Formula  Space group  Case  Theory  Remark  Calculated band gap [eV]  expt.
FeCdRbCsH$_{6}$  P3m1, #156  -  optB88-vdW  -  1.29  -
AgTlRuF6  F-43m  -  SOGGA11  -  0.00  -
Mn$_{3}$NbHf$_{2}$  R$\bar{3}$m, #166  -  HSE03  -  0.00  -
NbSnS4  C2/m  -  r2SCAN+D3(BJ)  -  0.00  -
W$_{2}$Se$_{3}$I$_{2}$Br$_{2}$  P1, #1  -  hybrid DFT (HSE06)  -  0.00  -
CoZnKH$_{6}$  P312, #149  at 15 GPa  DFT (r2SCAN)  doubtful: the cell's symmetry or starting geometry may have kept it from a lower structure  0.00  -
SiGe$_{4}$  R$\bar{3}$m, #166  -  hybrid DFT (HSE06)  -  0.98  Ge0.8Si0.2 (alloy, Fd-3m): band gap 0.86 eV (single crystal)
Fe$_{2}$YGeP  I4mm, #107  +2.4% uniaxial strain along [110]  DFT (LDA)  -  0.00  -
Sc$_{3}$As$_{2}$Se  P$\bar{3}$m1, #164  +1.5% uniaxial strain along [11-20]  hybrid DFT (HSE06)  -  0.00  -
Cd$_{2}$PbSe$_{2}$Te  P3m1, #156  -  hybrid DFT (HSE06)  -  0.33  -
wolframite-type magnesium molybdate  P2/c, #13  -  hybrid DFT (HSE06)  -  3.93  MgMoO4 (C2/m): optical gap 4.97 eV (the energy at which the edge's Urbach tails converge, from 100 to 500 K, by optical absorption, on a single crystal)
Co$_{4}$Fe$_{2}$Si$_{3}$Ge  Pmm2, #25  -2% uniaxial strain along [001]  DFT (r2SCAN)  -  0.00  -